Calculated properties

trigonal Cs$_{2}$TiF$_{6}$ (cesium hexafluorotitanate) in P$\bar{3}$m1 by DFT (r2SCAN) => low-frequency dielectric constant 7
tetragonal B$_{4}$BaC$_{4}$Sr in I422 by DFT (r2SCAN) => theoretical density 4.15 g cm⁻³, decomposition energy ΔE$_{d}$ (compound minus competing phases) 32 meV atom⁻¹, cohesive energy per atom 6.23 eV per atom
orthorhombic SbSI (antimony sulfoiodide) in Pnma by DFT (r2SCAN) => m$_{e}$* 0.38 m0
rhombohedral As$_{2}$K$_{2}$O$_{6}$Zr in R$\bar{3}$m by hybrid DFT (HSE06) => calculated minimum direct band gap 4.68 eV, theoretical density 3.95 g cm⁻³, decomposition energy ΔE$_{d}$ (compound minus competing phases) 42 meV atom⁻¹
CdTe (cadmium telluride) by hybrid DFT (HSE06) => ΔE$_{f}$ -0.6 eV per atom [experiment: formation enthalpy = -100.8 kJ/mol (cubic, 298 K)]
orthorhombic ErSi (erbium monosilicide) in Cmcm by DFT (r2SCAN) => ω$_{max}$(Γ) without LO-TO splitting 350 cm-1, min. optical phonon freq. 115 cm-1, root-mean-square vibrational frequency 214 cm-1
triclinic Cl$_{4}$NV in P$\bar{1}$ by hybrid DFT (HSE06) => calculated band gap 2.7 eV
YVO4 in I41/amd by r2SCAN, averaged at 300 K => average hole effective mass 4.15 m0
NaLiZn2Sb2 in I-42d by hybrid DFT (HSE06) => calculated band gap 1.1 eV
c-indium oxide by DFT (r2SCAN) => theoretical density 7.04 g cm⁻³, cohesive energy per atom 4.51 eV per atom [experiment: density = 7.179 g/cm³ (D5_3), cohesive energy = 4.46 eV per atom (heats of formation)]
tetragonal HgPbS$_{4}$Si in I$\bar{4}$ by r2SCAN with spin-orbit coupling => CBM spin splitting (r2SCAN) 643 meV, r2SCAN share of the spin texture along one axis near the VBM 50 %, r2SCAN spin splitting at the valence band maximum 5 meV, VBM k-linear spin-splitting strength (r2SCAN+SOC) 0.16 eV Å, ΔE$_{valley}$ (VBM, r2SCAN) 0.000 meV
orthorhombic La$_{3}$LuSe$_{6}$ in Pnnm by r2SCAN+rVV10 => calculated band gap 0.7 eV [experiment: band gap = 1.26 eV (powder, diffuse reflectance)]
Rh3PrB2 in P6/mmm by r2SCAN+rVV10 (remark: 4f levels left out) => calculated band gap 0.0 eV
LaZn2Al2 in I4/mmm, wavelength: 633, thickness: 10 by PBEsol, from the optical spectrum => ħω_p (Drude) 4.58 eV
hexagonal Ba$_{3}$Cl$_{7}$Na in P6$_{3}$ by r2SCAN+rVV10 => low-frequency dielectric constant 8
BaTbFe2O5 in Pmma by DFT (r2SCAN) (remark: 4f moments left out) => magnetization M 0.0 μB/atom
Sn(NH2)2F2 in C2/m by hybrid DFT (HSE06) => calculated minimum direct band gap 4.81 eV
tetragonal BaCs$_{4}$I$_{6}$ in P4/mmm by r2SCAN+rVV10 (remark: without LO-TO splitting) => highest optical phonon frequency at Γ 96 cm-1
Li2BiSeBr3 in P3m1 by r2SCAN+D4 => m$_{e}$* 0.39 m0
orthorhombic Sr$_{2}$GeO$_{4}$ (strontium orthogermanate) in Fddd by DFT (r2SCAN) => clamped-ion permittivity ε$_{∞}$ computed with the r2SCAN functional 3.05
orthorhombic MoO$_{5}$Te in Ima2 by r2SCAN+rVV10 => volume per atom 15 Å3/atom
monoclinic Cl$_{6}$MnTcTl$_{2}$ in C2/m by r2SCAN+rVV10 => largest atomic magnetic moment 4.36 μ_B, volume magnetization μ$_{0M}$ 0.00 T, lowest energy among non-FM spin configurations, referenced to FM -50 meV per magnetic atom
orthorhombic CaNb$_{2}$O$_{6}$Sr in Pmn2$_{1}$ by DFT (r2SCAN) => ΔE$_{f}$ -3.1 eV per atom
cubic PtV$_{7}$ in Im$\bar{3}$m by DFT (r2SCAN) => r2SCAN electron-phonon resistivity at 300 K in the lowest-resistivity direction 23.00 μΩ·cm